Calculated properties

compound	space group	case	experiment	method	remark	highest optical phonon frequency at Γ [cm-1]
Mg4SiGe	R-3m, rhombohedral	-	-	PET-OMAD-S (machine-learned potential)	without LO-TO splitting	281
Cs3Bi2Br9	P-3m1	+1.5% biaxial strain in the (0001) plane	unstrained Cs3Bi2Br9 (P-3m1): highest zone-centre phonon = 191.1 cm⁻¹ (powder, 295 K, Raman scattering)	r²SCAN	without LO-TO splitting	188
GaOs	Pm-3m, cubic	-	-	WC	without LO-TO splitting	207
BaPb2	P-3m1	-	-	PBEsol	without LO-TO splitting	106
Mo3WSSe7	P3m1, trigonal	-	-	r2SCAN+D3(BJ)	without LO-TO splitting	437
In2Cu2Co	P3m1, trigonal	on the lattice of CoAu2In2	-	PBEsol	without LO-TO splitting	179
MgBaC2O6	R-3, rhombohedral	-	-	HSE06	without LO-TO splitting	1498
layered antiperovskite Li7O2Br3	I4/mmm	-	-	r2SCAN+D4	without LO-TO splitting	600
Al2GaScN4	P3m1, trigonal	-	-	r²SCAN	without LO-TO splitting	787
Cd2Si2P3Sb	C2, monoclinic	-	-	PET-OMat-S (machine-learned potential)	without LO-TO splitting	450
AuIrV4	P4/mmm, tetragonal	-	-	HSE06	without LO-TO splitting	303
BaSiF6	Fm-3m, cubic	-	-	N12	without LO-TO splitting	700
NbS2	R-3m, rhombohedral	-1% biaxial strain in the (0001) plane	unstrained NbS2 (3-layer polytype, R3m): highest zone-centre phonon = 450 cm⁻¹ (Raman spectroscopy)	rVV10	without LO-TO splitting	384
La3SbBiAs	C2/c, monoclinic	at 1 GPa	-	PET-MAD-S 1.6 (machine-learned potential)	without LO-TO splitting	143
Zr5Zn	P-62m	+2.25% shear strain between [1-100] and [11-20]	-	HSE06	without LO-TO splitting	206
Cu2AgNi	I-4m2, tetragonal	-	-	MACE-MPA-0 (machine-learned potential)	without LO-TO splitting	219